DyCu4Ga8 [#139] by r2SCAN (remark: 4f moments left out) => total magnetic moment per atom 0.00 μ_B/atom
tetragonal yttrium nickel gallium germanide YNiGa$_{3}$Ge [I4mm] by r2SCAN+rVV10 => elongation of the equilibrium crystal habit 1, ECS flatness 1.06, proportion of the equilibrium particle surface occupied by the dominant facet type 28 %, area-weighted mean surface energy from the Wulff construction 1.23 J/m2, formation energy of a 5 nm nanoparticle -0.383 eV per atom, degree of sphericity of the equilibrium crystal habit 0.95
cubic Co-Os compound Co$_{3}$Os [Fm-3m] by r2SCAN => bulk modulus B$_{0}$ 232 GPa
LuNiGa [Pnma] by r2SCAN => total magnetic moment per atom 0.00 μ_B/atom
ScPt2B [P6222], (21-30) surface by r2SCAN => γ$_{surf}$ 1.89 J/m2
orthorhombic barium gallium germanide Ba$_{2}$GaGe [Amm2] by r2SCAN+rVV10 => elongation of the equilibrium crystal habit 1.13, ECS flatness 1.56, proportion of the equilibrium particle surface occupied by the dominant facet type 41 %, area-weighted mean surface energy from the Wulff construction 0.55 J/m2, formation energy of a 5 nm nanoparticle -0.465 eV per atom, degree of sphericity of the equilibrium crystal habit 0.86
tetragonal cesium nickel oxide Cs$_{2}$NiO$_{2}$ [I4/mmm], start: r²SCAN by G0W0@r2SCAN => E$_{g}$ (G0W0/r2SCAN) 4.05 eV, minimum direct quasiparticle gap within a single spin channel (G_0W_0, r²SCAN starting point) 4.05 eV, exchange splitting of the conduction band minimum from G0W0 on top of r2SCAN 0.00 eV, valence band edge spin splitting (G0W0 on r2SCAN) 0.00 eV
cubic V-Ni compound V$_{3}$Ni [Pm-3n] by r2SCAN+rVV10 => maximum local moment m$_{max}$ 0.41 μ_B, spontaneous magnetization 0.00 T, magnitude of the spin polarisation P at the Fermi energy 0.00 %, lowest energy among non-FM spin configurations, referenced to FM -6 meV per magnetic atom
chalcopyrite CuGaTe$_{2}$ by an optimally tuned hybrid (PBE-based) => tuned short-range exact-exchange mixing parameter 27.7 %, spread of the WF selected for tuning 7.45 Å²
Ba7Ga32SnO56 [C2] by HSE06 => calculated E$_{gap}$ with SO coupling 3.64 eV
calcium ferrite (CaFe$_{2}$O$_{4}$), (111) surface plane by r2SCAN+U+rVV10 => γ$_{surf}$ 1.56 J/m2
hexagonal chromium germanide CrGe$_{2}$ [P6$_{2}$22] by r2SCAN, from the elastic constants => polycrystalline P-wave velocity V$_{P}$ 4.48 km s⁻¹, polycrystalline shear wave velocity v$_{s}$ 2.85 km s⁻¹, elastic Debye temperature 375 K
hexagonal hafnium indium boride Hf$_{2}$InB [P6$_{3}$/mmc] by r2SCAN => ΔH$_{f}$ -0.51 eV per atom
TiW7Si16O48 [C2] by r2SCAN+U => ΔH$_{f}$ -2.72 eV per atom
(100)-oriented tetragonal yttrium carbide Y$_{3}$C$_{4}$ surface [P4/mnc] by r2SCAN (remark: on (100), next to Y) => E$_{a}$(H$_{2}$* dissociation, r2SCAN) 0.23 eV, r²SCAN barrier height E$_{b}$ for dissociative chemisorption of gaseous H$_{2}$ 0.091 eV, energy of dissociatively adsorbed H$_{2}$ with adjacent fragments, using the r²SCAN functional -1.15 eV, DFT-r2SCAN transition-state energy for bond cleavage in H$_{2}$ 0.09 eV
Bi2SiO5 [Cmc21], Sr on Bi's site by r2SCAN, against HSE06's band edges => donor ionization energy ΔE$_{D}$ from the conduction band edge 3.30 eV, energy of the defect's acceptor level (E$_{VBM}$ = 0) 0.72 eV, ionisation energy of the defect's deepest level with respect to the closer band edge 0.72 eV
tetragonal Ti$_{5}$GeSi$_{2}$ [I4/mcm] by r2SCAN => ΔH$_{f}$ -0.75 eV per atom
(10-11)-oriented rhombohedral yttrium silver sulfide YAgS$_{2}$ surface [R3m] by r2SCAN => γ$_{surf}$ 0.52 J/m2
(010)-oriented orthorhombic Ti-Ir compound Ti$_{5}$Ir surface [Cmmm] by the study of adsorption in HSE06+D4 (starting from r2SCAN's structures) => hydrogen adsorption energy E$_{ads}$ at the HSE06-D4 level -1.33 eV
monoclinic calcium zinc vanadium oxide Ca$_{7}$ZnV$_{8}$O$_{16}$ [C2/m] by HSE06 => calculated band gap 2.50 eV
rhombohedral barium lead telluride BaPb$_{3}$Te$_{4}$ [R-3m], neutral V$_{Pb}$, Pb-rich by r2SCAN+rVV10 => formation enthalpy 2.62 eV
(211)-oriented tetragonal Zr-Pt-Zn compound ZrPtZn$_{5}$ surface [P4/mmm] by r2SCAN (remark: perhaps lowered by a distortion) => γ$_{surf}$ 1.52 J/m2
orthorhombic Y-Cu-Ag compound Y$_{6}$Cu$_{2}$Ag [Immm] by r2SCAN+rVV10 => bulk modulus B$_{0}$ 57 GPa
orthorhombic Mg$_{2}$ZnSe$_{2}$S [Cmc2$_{1}$] by HSE06 => calculated smallest direct gap 3.54 eV
spinel MnCr$_{2}$S$_{4}$ by r2SCAN => calculated density 3.70 g/cc, cohesion energy 4.25 eV per atom
triclinic In$_{12}$V$_{3}$SbO$_{28}$ [P1], no spin by r2SCAN => ΔH$_{f}$ -1.94 eV per atom
cubic Sr$_{16}$Co$_{7}$InNb$_{8}$O$_{48}$ [Fm-3m] by r2SCAN+U => calculated density 5.96 g/cc, E$_{hull}$ (compound itself excluded from the hull) 14 meV/atom
orthorhombic Fe-Ga compound Fe$_{5}$Ga [Cmmm], S$_{i}$ by r2SCAN => E$_{b}$ of one added S atom -1.89 eV, effective volume of one added sulfur atom 17.3 Å^3, ΔM$_{tot}$ of the cell on adding one S atom -1.7 μ_B
orthorhombic AgCuIn$_{2}$Sn$_{2}$S$_{8}$ [Imm2] by r2SCAN => cell volume per atom 21.7 Å3/atom
δ′-Ti$_{2}$N by r2SCAN => cell volume per atom 12.6 Å3/atom [expt.: volume 12.58 Å³/atom (diffraction)]
Cu2GeSe2S [Cc] by r2SCAN => cell volume per atom 20.4 Å3/atom
W3TeO12 [P1] by r2SCAN => cell volume per atom 12.6 Å3/atom